Formula  Symmetry  System  Functional  Remark  Result  lab value
La3ZnAg2  P-3m1  -  PET-OMAD-S (machine-learned potential)  -  transverse speed of sound in a polycrystal 0.982 km/s; elastic Debye temperature 112.0 K  -
3C-silicon carbide  -  biaxially strained by +0.5% in the (001) plane  GW (G0W0 from PBE)  -  computed smallest direct gap 5.583 eV  unstrained SiC (3C, F-43m): smallest direct gap = 6.0 eV (298 K)
Ga₃AlSb₄  P4̄m2  -  PBEsol  -  computed band gap 0.28 eV  -
rock salt hafnium carbide  -  under 16 GPa pressure  r2SCAN  -  density of states within about 0.2 eV of the Fermi level 0.122 states/eV per atom; Drude plasma energy (mean over directions) 3.693 eV; resistivity times mean free path, ρλ (mean over directions) 27.35 10⁻¹⁶ Ω m²  -
galena (lead(II) sulfide)  -  biaxially strained by -1.5% in the (111) plane  PET-MAD-S 1.6 (machine-learned potential)  -  volume 26.4 Å³/atom  unstrained PbS (Fm-3m): volume = 25.91 Å³/atom (150 K, diffraction)
Cd₃STe₂  I4̄m2  -  LDA  doubtful: it includes the strain energy of another functional's geometry  energy of formation -0.43 eV/atom  -
wurtzite AlN  P63mc  +1% biaxial strain in the (10-10) plane, other dimensions held  PBEsol  -  hole mass (harmonic mean over directions) 0.640 m_e; energy relative to the unstrained cell 2.983 meV/atom; mean in-plane stress, positive in tension 4.588 GPa  -
AlB2-type tantalum diboride  P6/mmm  -  r2SCAN  -  density of states within about 0.2 eV of the Fermi level 0.333 states/eV per atom; mean Fermi velocity 8.967 10⁵ m/s; Drude plasma energy (mean over directions) 9.350 eV; Drude plasma energy (in the basal plane) 9.206 eV; Drude plasma energy (along c) 9.629 eV; resistivity times mean free path, ρλ (mean over directions) 5.725 10⁻¹⁶ Ω m²  -
CaMg2As2  P-3m1  -  PBE  -  computed band gap 1.27 eV  -
TaAg₃  Pm3̄m  -  revPBE  -  density of states within about 0.2 eV of the Fermi level 1.782 states/eV per atom; mean Fermi velocity 2.206 10⁵ m/s  -
O3-sodium cobalt oxide  R3̄m  -  LDA  doubtful  hole mass (harmonic mean over directions) 5.931 m_e  -
BeO  P42/mnm  -  PBEsol  -  computed band gap 7.05 eV  BeO (P63mc): band gap = 10.6 eV
B₂NP  P4̄m2  biaxially strained by -1% in the (001) plane  LDA  -  computed smallest direct gap 1.144 eV  -
NaZnGe  P4/nmm  keeping the NaAlGe lattice  PBEsol  -  density of states within about 0.2 eV of the Fermi level 0.390 states/eV per atom; Drude plasma energy (mean over directions) 4.692 eV; Drude plasma energy (in the basal plane) 5.376 eV; Drude plasma energy (along c) 2.871 eV; resistivity times mean free path, ρλ (mean over directions) 16.25 10⁻¹⁶ Ω m²; resistivity times mean free path, ρλ (in the basal plane) 13.00 10⁻¹⁶ Ω m²  -
hcp yttrium  -  -  AM05  -  density of states within about 0.2 eV of the Fermi level 1.954 states/eV per atom  -
B2 TiRu  -  under 1.5 GPa pressure  r2SCAN  -  volume 14.3 Å³/atom  TiRu (Pm-3m) at ambient pressure: volume = 14.42 Å³/atom (diffraction)
delafossite copper scandium oxide  R3̄m  -  PET-OMat-S (machine-learned potential)  -  elastic constant C44 20.00 GPa; Poisson's ratio (Hill average) 0.349; longitudinal speed of sound in a polycrystal 6.662 km/s; transverse speed of sound in a polycrystal 3.212 km/s; elastic Debye temperature 456.4 K  -
NiWMoAl  F4̄3m  keeping the TiWMoAl lattice  r2SCAN  -  spin polarisation near the Fermi level 63.78 %; largest spin moment on one atom 0.843 μB  -
B2 ScAg  Pm3̄m  -  PBE  -  energy of formation -0.28 eV/atom  formation enthalpy = -52.5 kJ/mol, or -0.272 eV/atom
Pd  Fm-3m  -  PBEsol  -  density of states within about 0.2 eV of the Fermi level 2.120 states/eV per atom; mean Fermi velocity 2.957 10⁵ m/s; shear modulus (Hill average) 53.22 GPa; Young's modulus (Hill average) 146.9 GPa; elastic constant C11 245.7 GPa; elastic constant C12 182.9 GPa  shear modulus = 48 GPa (fcc, 293 K), Young's modulus = 124 GPa (298 K), C11 = 234 GPa, C12 = 173.5 GPa (single crystal)
L11 NiCu  -  -  PBEsol  -  elastic Debye temperature 447.3 K  -
silver nitrate  R3̄c  -  LDA  -  hole mass (harmonic mean over directions) 2.163 m_e  -
SnAu₅  F4̄3m  -  PBEsol  -  volume 19.1 Å³/atom  SnAu5 (R32): volume = 17.88 Å³/atom (diffraction)
Heusler ScCu₂In  -  -  PBEsol  -  bulk modulus 111 GPa  -
B33 nitinol  -  -  PBE  -  density of states within about 0.2 eV of the Fermi level 0.656 states/eV per atom; mean Fermi velocity 2.136 10⁵ m/s  -
rock salt barium selenide  Fm3̄m  -  PBEsol  -  bulk modulus 40 GPa  bulk modulus = 43.4 GPa
KLiSe  P4/nmm  -  PET-OMAD-S (machine-learned potential)  -  volume 23.8 Å³/atom  volume = 24.62 Å³/atom (diffraction)
KZnAs  P6₃/mmc  -  PET-OMAD-S (machine-learned potential)  -  bulk modulus 36 GPa  -
CdHgSe₂  R3m  -  LDA  -  volume 27.5 Å³/atom  -
TaMo₂  I4/mmm  -  PBEsol  -  transverse speed of sound in a polycrystal 3.008 km/s; elastic Debye temperature 397.1 K  -
δ′-LiAl₃  -  -  PET-OMat-S (machine-learned potential)  -  energy of formation -0.09 eV/atom  -
GaScInN₃  I4mm  -  PET-MAD-S 1.6 (machine-learned potential)  -  lowest optical phonon at the zone centre (negative if imaginary) -124.9 cm⁻¹  -